PET-MAD-S 1.6 (machine-learned potential) gives tetragonal Cd$_{2}$STe [P4/mmm, No. 123] a volume per atom of 24.4 Å³/atom.
PBE+D3 gives InGaSe2 [P63mc] a volume per atom of 27.6 Å³/atom.
SevenNet-0 (machine-learned potential) predicts that monoclinic MgSe$_{4}$SnZn [C2/m, No. 12] has a volume per atom of 25.3 Å³/atom.
PBEsol predicts that tetragonal InP [I4/mcm, No. 140] has a volume per atom of 20.1 Å³/atom. In experiments on InP (F-43m), the volume is 25.41 Å³/atom (diffraction).
PBEsol gives triclinic Ag$_{2}$As$_{2}$HgMgS$_{6}$ [P1, No. 1] (uniaxially strained by +1.5% along [100]) a volume per atom of 21.0 Å³/atom.
PBE+D3(BJ) predicts that monoclinic Mo$_{3}$Te$_{8}$W [Pm, No. 6] has a volume per atom of 24.2 Å³/atom.
rigid-ion Morse (force field) predicts that orthorhombic Fe$_{2}$O$_{6}$SrZr [Imm2, No. 44] (biaxial ε$_{∥}$ = -0.5%, (001) plane) has a volume per atom of 11.4 Å³/atom.
EAM (force field) gives L11 CuNi a volume per atom of 11.3 Å³/atom.
PBE gives InGa2Al3P6 [P31m] a volume per atom of 21.7 Å³/atom.
PET-OMAD-S (machine-learned potential) gives BaGa2As2 [P21/c] (-3% biaxial strain in the (010) plane) a volume per atom of 24.3 Å³/atom. Experimentally, unstrained BaGa2As2 (P21/c) has a volume of 25.62 Å³/atom (200 K, diffraction).
PET-MAD-S 1.6 (machine-learned potential) predicts that tetragonal CWZr [P4$_{2}$/mcm, No. 132] has a volume per atom of 13.4 Å³/atom.
PBE+D3(BJ) gives W3ReS8 [P-6m2] a volume per atom of 17.3 Å³/atom.
PBEsol+D3(BJ) predicts that hexagonal AsGa [P6$_{3}$/mmc, No. 194] has a volume per atom of 18.1 Å³/atom. When AsGa (F-43m) is measured, the volume is 22.59 Å³/atom (diffraction).
GFN1-xTB (tight binding) gives orthorhombic AlB$_{5}$N$_{6}$ [Amm2, No. 38] (remark: doubtful: it relaxed to a cell whose proportions differ from the given one's by over 8%) a volume per atom of 10.9 Å³/atom.
SevenNet-l3i5 (machine-learned potential) gives Gd2AuSn4 [P-4m2] (+1.2% uniaxial strain along [100]) a volume per atom of 27.2 Å³/atom.
PBEsol gives tetragonal Fe$_{4}$Ni$_{3}$Pt [I4/mmm, No. 139] a volume per atom of 11.5 Å³/atom.
PBEsol gives Co6TaGeSi [P-6] a volume per atom of 11.4 Å³/atom.
LDA predicts that hexagonal CoMnTe$_{4}$Zr$_{12}$ [P$\bar{6}$2m, No. 189] (biaxial ε$_{∥}$ = +1%, (0001) plane) has a volume per atom of 20.3 Å³/atom.
PBE+U predicts that tetragonal CrCu$_{2}$F$_{6}$ [P4$_{2}$/mnm, No. 136] has a volume per atom of 12.3 Å³/atom.
rev-vdW-DF2 predicts that 1T-Se$_{2}$Ta (biaxial ε$_{∥}$ = -1.5%, (0001) plane) has a volume per atom of 21.9 Å³/atom. In the lab, unstrained Se2Ta (P63/mmc) shows a volume of 21.58 Å³/atom (diffraction).
Stillinger-Weber (force field) gives tetragonal HgTe$_{2}$Zn [P$\bar{4}$m2, No. 115] (uniaxially strained by -0.75% along [110]) a volume per atom of 30.9 Å³/atom.
optB88-vdW predicts that In2NP [P3m1] has a volume per atom of 21.3 Å³/atom.
PBE predicts that trigonal AsIn$_{2}$N [P3m1, No. 156] has a volume per atom of 22.8 Å³/atom.
SevenNet-l3i5 (machine-learned potential) gives monoclinic Al$_{3}$AsPSb [Cm, No. 8] (biaxial ε$_{∥}$ = +4.5%, (001) plane) a volume per atom of 26.1 Å³/atom.
PBE predicts that orthorhombic Co$_{5}$Fe$_{6}$Ni [Pmmm, No. 47] (uniaxially strained by +0.8% along [010]) has a volume per atom of 11.5 Å³/atom.
CHGNet 0.3.0 (machine-learned potential) gives stannite Cu$_{2}$S$_{4}$SnZn (biaxial ε$_{∥}$ = -0.8%, (001) plane) a volume per atom of 20.3 Å³/atom. Measurements on unstrained Cu2S4SnZn (I-4) find a volume of 20.02 Å³/atom (293 K, diffraction).
PET-OMAD-S (machine-learned potential) gives orthorhombic InNi$_{2}$Sb [Pmn2$_{1}$, No. 31] (uniaxially strained by -0.75% along [010]) a volume per atom of 16.1 Å³/atom.
CHGNet 0.3.0 (machine-learned potential) gives tetragonal HfO$_{4}$V [I$\bar{4}$m2, No. 119] a volume per atom of 12.9 Å³/atom.
r2SCAN gives SnSi7C8 [Cm] a volume per atom of 11.0 Å³/atom.
SevenNet-l3i5+D3(BJ) (machine-learned potential) predicts that hexagonal O$_{2}$Si [P6$_{4}$22, No. 181] (biaxial ε$_{∥}$ = -1.2%, (11$\bar{2}$0) plane) has a volume per atom of 13.7 Å³/atom. Experimentally, unstrained O2Si (P6222) has a volume of 13.23 Å³/atom (diffraction).
non-SCC DFTB (tight binding) gives hexagonal CSi [P6$_{3}$/mmc, No. 194] (10 GPa) a volume per atom of 11.3 Å³/atom. When CSi (R3m) at ambient pressure is measured, the volume is 10.36 Å³/atom (diffraction).
PET-OMat-S (machine-learned potential) gives monoclinic BaO$_{6}$SrTi$_{2}$ [Cm, No. 8] (biaxial ε$_{∥}$ = +4.5%, (001) plane) a volume per atom of 13.5 Å³/atom.